## orthorhombic Ca1 Ga2 Ni1 (space group Cmcm)
r2SCAN+rVV10 results
average volume per atom: 17.7 Å³ per atom
expt.: volume = 18.29 Å³/atom (293 K, diffraction)

## In4Bi3 (space group R-3), neutral Bi-on-In antisite (site 1 of 3), 28-atom cell, In-rich
r2SCAN+SOC results
remark: doubtful: it includes the strain energy of another functional's geometry
formation energy E_f: 0.38 eV

## trigonal C1 La1 N2 O2 Y1 (space group P3m1), neutral O vacancy (V_O) (next to 1 La and 3 Y), 28-atom supercell, elemental reference states
SevenNet-l3i5 (machine-learned potential) results
formation energy E_f: 5.77 eV

## AlB2-type niobium diboride, Al-for-B substitution (Al_B), with 12.5% aluminum
vdW-DF results
density of electronic states g(E) within roughly 0.4 eV on either side of the Fermi level: 0.372 states/eV per atom

## rhombohedral Al1 Ba2 O6 Ru1 (space group R-3m), neutral Ru-on-Al antisite defect (Ru_Al) (site 2 of 2), 40-atom supercell, elemental reference states
HSE06 hybrid DFT results
remark: not the ground state; doubtful: it includes the strain energy of another functional's geometry
formation energy E_f: 5.24 eV

## trigonal I2 La2 Sn1 (space group P-3m1), atomically thin sheet, number of layers: 1
r2SCAN+D3(BJ) results
computed direct band gap: 0.619 eV

## Co5Ag3 (space group P3m1), Au substituting for Ag (site 2 of 3), 16.7% Au
DFT-LDA results
density of electronic states g(E) within roughly 0.4 eV on either side of the Fermi level: 1.043 states/eV per atom
degree of spin polarisation around EF: -62.90 %
total spin magnetic moment of the cell: 16.06 μB
maximum site-projected spin moment: 1.652 μB

## hexagonal In1 Pd3 (0001) (space group P63/mmc), 11.3 Å thick film
r2SCAN meta-GGA results
computed band gap: 0.00 eV

## tetragonal Ir1 La1 Rh1 Sb2 (space group P4/nmm)
r2SCAN meta-GGA results
a: 4.603 Å
c: 10.35 Å
theoretical density: 10.27 g/cm³
average nearest-neighbor distance: 2.787 Å
shortest interatomic distance: 2.607 Å

## cubic tungsten (space group Im-3m)
MACE-MPA-0 (machine-learned potential) results
average volume per atom: 16.0 Å³ per atom
expt.: volume = 15.85 Å³/atom (298 K, diffraction)

## tetragonal ordered GaAs0.8Sb0.2 (100) (space group I-4m2), 8.1 Å thick film
r2SCAN meta-GGA results
surface energy: 0.65 J m⁻²

## trigonal F2 O6 P2 Sn1 (space group P-3)
HSE06+D3 results
average volume per atom: 13.6 Å³ per atom